1. Na3Dy2(BO3)3 (space group C2): r2SCAN meta-GGA max. k_t² 1.1 %, maximum longitudinal piezoelectric strain coefficient 4.3 pC/N, maximum longitudinal piezoelectric constant e33 0.45 C/m2, largest transverse piezoelectric stress coefficient e31,f of a film clamped in plane 0.55 C/m2, maximum piezoelectric voltage constant g33 40.0 mV m/N, (e31,f²/ε)_max 2.8 GPa
2. tetragonal CsPb2Cl5 (space group I4/mcm): r2SCAN meta-GGA ε∞ (r2SCAN) 3.79
3. BaSrI2F2 (space group P4mm): the Bethe-Salpeter equation (on r2SCAN's bands) BSE-calculated electron–hole binding energy of the lowest-lying spin-singlet exciton 0.492 eV, splitting between the lowest singlet and the lowest bright exciton 0.000 meV, total oscillator strength of the lowest bright exciton 0.28 per nm³, oscillator strength of the first bright exciton along its strongest polarization direction 0.4 per nm³, energy of the lowest singlet exciton relative to the lowest triplet 102.8 meV
4. α-Ta2C: r2SCAN+rVV10 density 15.09 g cm⁻³, E_hull (compound itself excluded from the hull) -106 meV/atom, E_coh per atom 8.84 eV per atom, DOS at the Fermi level 0.21 per eV per atom; vs experiment: density 15.1 g/cm³ (298 K); Ta2C (hexagonal): cohesive energy 8.58 eV per atom (atomization energy from thermochemical data at 298 K)
5. Au3Tl2Bi (space group P-6m2): DFT (PBE) density 12.46 g cm⁻³, E_hull (compound itself excluded from the hull) 105 meV/atom, E_coh per atom 2.56 eV per atom, DOS at the Fermi level 0.47 per eV per atom
6. K2HfS2F2 (space group Pbam): r2SCAN+rVV10 atomic volume 21.5 Å3/atom
7. Ta2Pt2GaAl (space group Cmcm): HSE06 hybrid DFT formation energy -0.68 eV per atom
8. Sr2YPaO6 (space group Fm-3m): r2SCAN meta-GGA formation energy -3.49 eV per atom
9. Ge2Te3I4 (space group P-3m1): r2SCAN+D4 atomic volume 35.6 Å3/atom
10. CuInTe2 (space group I-42d): r2SCAN meta-GGA atomic volume 30.3 Å3/atom; vs experiment: volume 29.33 Å³/atom (diffraction)
11. NaRuO2 (space group C2/m): r2SCAN meta-GGA formation energy -1.31 eV per atom
12. NbOBr3 (space group Ama2): r2SCAN+rVV10, averaged at 300 K direction-averaged hole mass 0.72 m_0